A neutral niobium vacancy (V(Nb)) in Nb2HfO6 (space group #136) (36-atom cell) was studied in r2SCAN meta-GGA, where its mean outward relaxation of the nearest neighbours around the defect equals 0.136 Å and its largest displacement magnitude among host-lattice atoms equals 0.293 Å.

Vanadium at the tungsten position in Li2ZrWO6 (space group #146) (1 in 4) was studied in BLYP, where its net spin magnetization integrated over the cell equals 1 Bohr magnetons and its largest local spin magnetic moment μ_spin equals 0.218 Bohr magnetons.

Cu3TaS2Te2 (space group #35) was studied in r2SCAN meta-GGA, where its calculated bandgap equals 1.4 eV.

Within PBE+D3(BJ), a sheet of ZrVSe2Te2 (space group Pm) (1 layer) (remark: doubtful) is found to have a vacuum work function of 4.8 eV.

Within PBEsol+D3, the (100) surface of emplectite (CuBiS2) (15.4 Å film) is found to have an electron affinity of 4.3 eV.

Within GGA-PBEsol, sulfur at the nitrogen position (S(N)) (next to 3 Hf and 3 Zr) in HfZrTiN3 (space group #156) (8.33% S) is found to have a unit-cell parameter a of 3.178 Å, a c lattice constant of 7.744 Å, a mean dopant–neighbour distance over the 6 closest atoms of 2.426 Å and a per-atom volume change ΔV/V0 of 4.018 %.

ordered W0.75Mo0.25Se2 (space group #187) was studied in GGA-PBE, where its calculated widest DOS gap near the Fermi level EF equals 0.915 eV and its calculated gap between the highest occupied and lowest unoccupied levels equals 0.915 eV.

The (10-10) surface of AuCoAs2 (space group #164) (6.7 Å film) was studied in GGA-PBE, where its γ_surf equals 0.5 J m⁻².

Within GGA-PBE, Co (space group Fd-3m) is found to have a volume of 11 Å³ per atom. Measurements on Co (Fm-3m) find a volume of 11.13 Å³/atom (291 K, diffraction).

Hf3ZrO8 (space group I-42m) was studied in GGA-PBEsol, where its calculated bandgap equals 4.4 eV.

The (10-11) surface of Ni3S2 (space group R32) (8.1 Å film) was studied in r2SCAN meta-GGA, where its density of states within about 0.2 eV of the Fermi energy equals 0.581 states/eV per atom.

Within GGA-PBEsol, the (101) surface of HfWO4 (space group P4/mmm) (8.6 Å film) is found to have an average nearest-neighbor distance of 2.055 Å, a geometric slab thickness excluding atomic radii of 7.524 Å and a minimum nearest-neighbour distance of 1.932 Å.

The (100) surface of YFe2Si2 (space group #139) (3.9 Å film) was studied in GGA-PBEsol (remark: doubtful), where its average nearest-neighbor distance equals 2.347 Å, its geometric slab thickness excluding atomic radii equals 2.651 Å and its minimum nearest-neighbour distance equals 2.277 Å.

NbSiAs (space group #129) was studied in GGA-PBE (remark: doubtful: it includes the strain energy of another functional's geometry), where its formation energy equals -0.6 eV/atom.

Within GGA-PBE, gaspéite (NiCO3) is found to have a unit-cell parameter a of 4.636 Å and a c lattice constant of 14.87 Å. When it is measured, a = 4.598, c = 14.723 Å (calcite type, 299 K, X-ray diffraction).

Within GGA-PBEsol, half-Heusler HfPtGe is found to have a reciprocal of the direction-averaged inverse hole effective mass of 0.324 mₑ, a G_Hill of 65.98 GPa, a polycrystalline Young's modulus (Hill) of 174.6 GPa, an elastic constant C11 of 226.6 GPa and an elastic constant C12 of 133.3 GPa.

The (110) surface of TiWCr2C2 (space group P4mm) (8.5 Å film) was studied in GGA-PBEsol (remark: doubtful), where its average nearest-neighbor distance equals 1.973 Å, its geometric slab thickness excluding atomic radii equals 6.776 Å and its minimum nearest-neighbour distance equals 1.901 Å.

In2GaBAlSb5 (space group #5) was studied in PBEsol+D3 (remark: doubtful: it includes the strain energy of another functional's geometry), where its energy of mixing ΔE_mix (reference states: In2Ga2AlSb5 and In2B2AlSb5, both in space group C2221) equals -10.10 meV/atom.

A sheet of 2H-SnS2 (space group P-3m1) (3 layers) was studied in revTPSS, where its VBM depth below vacuum equals 6.7 eV. Measurements on SnS2 (P-3m1) find an ionisation energy of 6.44 eV (single crystal, 300 K, slight surface contamination, possible band bending, XPS).

Sb2Se3 (space group #62) was studied in HSE06 hybrid DFT (remark: doubtful: the step to a band edge, which was taken from another method's bands, may not hold here), where its calculated direct band gap equals 1.278 eV. In experiments on it, the smallest direct gap is 1.22 eV.

A neutral niobium-on-tungsten antisite defect (Nb(W)) in Nb3WC4 (space group #221) (32-atom cell, from the pure elements) was studied in GGA-PBEsol, where its energy of formation equals -1.7 eV.

A 2D slab of LaZrBr2 (space group #160) (1 layer) was studied in PBE+D3(BJ), where its density of states within about 0.2 eV of the Fermi energy equals 1.147 states/eV per atom.

Within DFT-LDA, a sheet of InGaS2 (space group P3m1) (1 layer) (remark: doubtful) is found to have an electron affinity of 4.5 eV.

Within DFT-LDA, the (110) surface of monoclinic WP2 (8.7 Å film) (remark: doubtful: it includes the strain energy of another functional's geometry) is found to have a γ_surf of 1.8 J m⁻².

rock-salt CrN (space group #225) was studied in GGA-PBEsol (remark: not the ground state), where its unit-cell parameter a equals 4.053 Å. When it is measured, a = 4.149 Å (face centred cubic).

The (11-20) surface of CdHgS2 (space group P3m1) (8.3 Å film) was studied in GGA-PBEsol, where its VBM depth below vacuum equals 5.9 eV.

Within HSE06@PBE, the (111) surface of Cs2SeBr6 (space group #225) (12.3 Å film) is found to have an electron affinity of 3.9 eV.

Within HSE06 hybrid DFT, a 2D slab of ThTe2I2 (space group #12) (2 layers) is found to have a VBM depth below vacuum of 5.9 eV.

Sn9Pb3O16 (space group C222) was studied in MACE-MPA-0 (machine-learned potential), where its volume equals 18 Å³ per atom.

Hf2ZrS6 (space group #12) was studied in DFT-LDA, where its calculated bandgap equals 0.6 eV.

ordered Sn0.25Ge0.75 (space group #160) was studied in DFT-LDA, where its volume equals 26 Å³ per atom.

The (100) surface of BaFeCoAs2 (space group #119) (5.9 Å film) was studied in GGA-PBE (remark: doubtful), where its density of states within about 0.2 eV of the Fermi energy equals 1.157 states/eV per atom.